Simulation summary

Task: estimate the DFT-PBE result for monoclinic Al₂TaNbO₈ [#8] (+0.75% biaxial strain in the (001) plane).
Answer: unit cell dimension a 12.35 Å, b-axis lattice constant 3.830 Å, c-axis lattice parameter 6.498 Å, crystal density 5.174 g cm⁻³, avg. NN distance r_NN 1.884 Å and shortest Al–X distance (X in the first shell) 1.830 Å

Task: estimate the PBE+U result for PbBVO5 [P31].
Answer: unit cell dimension a 7.364 Å and c-axis lattice parameter 7.016 Å

Task: estimate the DFT-PBE result for rhombohedral Co₄InP₁₀ [#160].
Answer: unit cell dimension a 6.954 Å and c-axis lattice parameter 17.50 Å

Task: estimate the DFT-PBEsol result for orthorhombic CoAgSi₂ [#26] (-2% biaxial strain in the (100) plane).
Answer: unit cell dimension a 3.450 Å, b-axis lattice constant 5.971 Å, c-axis lattice parameter 5.268 Å, crystal density 6.824 g cm⁻³, avg. NN distance r_NN 2.305 Å and shortest Co–X distance (X in the first shell) 2.233 Å

Task: estimate the PBE+D3(BJ) result for orthorhombic Al₃B₃N₄P₂ [#38].
Answer: unit cell dimension a 6.281 Å, b-axis lattice constant 3.057 Å, c-axis lattice parameter 16.19 Å, crystal density 2.471 g cm⁻³ and avg. NN distance r_NN 1.620 Å

Q: What does PBE+U give for Ag4FeNi3O8 [C2/m]?
A: The unit cell dimension a is 10.57 Å, the b-axis lattice constant is 6.010 Å, the c-axis lattice parameter is 7.124 Å and the β angle of the conventional unit cell is 120.4 deg.

Q: What does DFT-PBE give for rhombohedral Zn₅S₃Te₂ [#160]?
A: The unit cell dimension a is 4.061 Å, the c-axis lattice parameter is 49.89 Å, the crystal density is 4.742 g cm⁻³ and the avg. NN distance r_NN is 2.414 Å.

Q: What does DFT-PBE give for orthorhombic Ho₂Ni₃Ga₉ [#63]?
A: The unit cell dimension a is 12.83 Å, the b-axis lattice constant is 7.444 Å and the c-axis lattice parameter is 9.439 Å.

When InTe (I4/mcm) at ambient pressure is measured, the density is 6.29 g/cm³ (298 K).
Task: estimate the PBE+D3(BJ) result for hexagonal InTe [#194] (at 2 GPa).
Answer: unit cell dimension a 4.224 Å, c-axis lattice parameter 17.12 Å, crystal density 6.086 g cm⁻³, avg. NN distance r_NN 2.789 Å and ⟨d⟩ from the Te site to its 3 NNs 2.829 Å

Task: estimate the DFT-PBEsol result for trigonal LaLuO₃ [#164].
Answer: unit cell dimension a 3.741 Å, c-axis lattice parameter 11.55 Å, crystal density 8.583 g cm⁻³ and avg. NN distance r_NN 2.293 Å

Task: estimate the PBE+U result for tetragonal Li₂AgVO₃ [#136].
Answer: unit cell dimension a 8.478 Å and c-axis lattice parameter 4.535 Å

Q: What does r²SCAN+D3(BJ) give for trigonal Sn₅S₃Se₇ [#156] (-3% biaxial strain in the (0001) plane)?
A: The unit cell dimension a is 3.663 Å, the c-axis lattice parameter is 31.39 Å, the crystal density is 5.657 g cm⁻³, the avg. NN distance r_NN is 2.630 Å, the shortest S–X distance (X in the first shell) is 2.573 Å and the largest S–ligand distance in the first coordination shell is 2.575 Å.

Q: What does PBE+D3(BJ) give for Cd2GeZnSe4 [Amm2] (at 6 GPa)?
A: The unit cell dimension a is 5.429 Å, the b-axis lattice constant is 7.671 Å, the c-axis lattice parameter is 7.672 Å, the crystal density is 7.056 g cm⁻³, the avg. NN distance r_NN is 2.709 Å and the average distance from the Se site to its first coordination shell is 2.712 Å.

Experiment gives EuZn2Sb2 (trigonal, P-3m1) at ambient pressure a = 4.487, c = 7.612 Å (single crystal, single-crystal X-ray diffraction).
Task: estimate the DFT-PBE result for EuZn2Sb2 [P-3m1] (at 6 GPa).
Answer: unit cell dimension a 4.427 Å, c-axis lattice parameter 7.087 Å, crystal density 7.266 g cm⁻³, avg. NN distance r_NN 2.747 Å and ⟨d⟩ from the Zn site to its 4 NNs 2.667 Å

When unstrained MgSe (rock salt, Fm-3m) is measured, a = 5.462 Å and the density is 4.2 g/cm³.
Task: estimate the DFT-PBEsol result for NaCl-type MgSe (+1.2% biaxial strain in the (111) plane).
Answer: unit cell dimension a 5.478 Å, crystal density 4.173 g cm⁻³, avg. NN distance r_NN 2.739 Å, shortest Se–X distance (X in the first shell) 2.739 Å, largest Se–ligand distance in the first coordination shell 2.739 Å and strain component in the direction normal to (111) -0.715 %

In the lab, BiSCl (Pnma) shows a = 7.75, b = 3.994, c = 9.976 Å (powder X-ray diffraction, on the paper's own axes) and a density of 6.04 g/cm³ (298 K, X-ray).
Q: What does PBE+D3(BJ) give for demicheleite-(Cl) (BiSCl) [#62]?
A: The unit cell dimension a is 7.776 Å, the b-axis lattice constant is 3.986 Å, the c-axis lattice parameter is 9.746 Å, the crystal density is 6.079 g cm⁻³, the avg. NN distance r_NN is 2.729 Å and the shortest S–X distance (X in the first shell) is 2.634 Å.